Simulation summary

Q: What does MACE-MPA-0 (machine-learned potential) give for SnPbSSe (space group R3m)?
A: The B0 is 45 GPa.

Q: What does DFT (PBEsol) give for Li2MgTl (space group Fm-3m)?
A: The cell volume per atom is 18.5 Å³ per atom.
Measurements on it find a volume of 19.68 Å³/atom (diffraction).

Q: What does WC give for orthorhombic SnAl2 (space group #71)?
A: The electronic DOS in a window of about ±0.2 eV centered on the Fermi energy is 0.452 states/eV per atom and the average band velocity magnitude at EF is 13.88 10⁵ m/s.

Q: What does DFT (PBEsol) give for Mg3S2Se (space group P3m1)?
A: The lowest q = 0 optical phonon frequency ν_opt (minus sign if imaginary) is 35.77 cm⁻¹, the mean electronic dielectric constant ε∞ is 4.333, the long-wavelength index of refraction (isotropic average) is 2.082 and the Δn (ne − no) is 0.027.

Task: estimate the GW (G0W0 from LDA) result for wurtzite Si0.5Ge0.5 (space group #186).
Answer: calculated band gap 0.82 eV
In experiments on Si0.5Ge0.5 (alloy, amorphous), the optical gap is 1.43 eV (film, hydrogenated a-Si,Ge:H, about 50 at.% Ge, magnetron sputtered, Tauc plot).

Task: estimate the DFT (PBEsol) result for rhombohedral SrHfC3N6 (space group #146).
Answer: calculated band gap 3.57 eV

Task: estimate the GW (G0W0 from PBEsol) result for tetragonal ordered GaP0.75As0.25 (space group #115).
Answer: calculated minimum direct energy gap 1.876 eV

Task: estimate the SevenNet-0 (machine-learned potential) result for tetragonal Sr2ScS3F (space group #107) (remark: without LO-TO splitting).
Answer: highest phonon wavenumber at q = 0 (without LO–TO splitting) 326 cm⁻¹

Task: estimate the DFT (PBEsol) result for orthorhombic B3P2N (space group #36).
Answer: E_f -0.36 eV/atom

Q: What does DFT (PBEsol) give for Mg2Cd3Zn3O8 (space group P3m1) (+2.4% biaxial strain in the (11-20) plane, other dimensions held)?
A: The calculated minimum direct energy gap is 0.255 eV.

Q: What does DFT (PBE) give for anatase TiO2 (space group I41/amd)?
A: The E_f is -3.07 eV/atom.
As measured, it has a formation enthalpy of -938.7 kJ/mol (anatase, 298.15 K).

Task: estimate the PBE+U result for a free-standing 2D crystal of Fe2OTe (remark: doubtful: the cells may differ in a second way, such as a distortion that only some of them made, so their differences needn't come from the stated change).
Answer: electronic DOS in a window of about ±0.2 eV centered on the Fermi energy 0.397 states/eV per atom, DOS spin polarization near EF 27.83 % and maximum local spin moment 3.523 Bohr magnetons